Calculations on the (010) face of WAlO<sub>4</sub> (space group Cmmm) (13.3 Å thick layer) with HSE06 yield a computed band gap of 0.00 eV.

Calculations on Cl substituting for S (3-fold site) in Hf5S8 (space group R-3m) (1 in 16) with r2SCAN yield a density of states within about 0.4 eV of the Fermi level of 0.322 states/eV per atom.

Calculations on Ga<sub>6</sub>P<sub>2</sub>As<sub>3</sub>Sb (space group Pmm2) with M08-SO yield a computed widest gap near the Fermi level of 2.796 eV and a computed gap between filled and empty levels of 2.796 eV.

With PBEsol, we obtain for BaPbF6 (space group R-3) a mean electron mass of 0.74 m_e.

With LDA, we obtain for a sheet of SnZrBr6 (space group C2/m) (1 layer) a hole mass (harmonic mean over directions) of 0.283 m_e.

Calculations on a neutral Ge vacancy in FeNi6Ge (space group P4/mmm) (32-atom cell) with r2SCAN yield a mean outward shift of the defect site's first shell of neighbours of -0.035 Å and a largest shift of a host atom of 0.039 Å.

With BEEF-vdW, we obtain for YNiF5 (space group C2/c) (remark: not the ground state) a net moment of 0.29 μB/atom.

Calculations on the (110) face of MgHfPtPd (space group F-43m) (6.8 Å thick layer) with HISS (remark: doubtful: it includes the strain energy of another functional's geometry) yield a surface energy of 1.49 J/m2.

With MEAM (force field), we obtain for AlN (space group P4<sub>2</sub>/mnm) (remark: doubtful: it relaxed to a cell whose proportions differ from the given one's by over 8%) a volume of 10.8 Å³/atom. Experimentally, AlN (P63mc) has a volume of 10.43 Å³/atom (diffraction).

With optB88-vdW, we obtain for NbW3S3Se5 (space group Pm) a density of states within about 0.4 eV of the Fermi level of 0.268 states/eV per atom.

Calculations on Mo substituting for Ta in TaIr2Cu (space group P4/mmm) (1 in 8) with PBEsol yield a substitution energy of 2.05 eV.

Calculations on the neutral Ag vacancy (V_Ag) (4-fold site) in weberite-type AlCoAg2F7 (44-atom cell, μ_i = μ_i(pure element)) with r2SCAN yield a defect formation energy of 0.18 eV.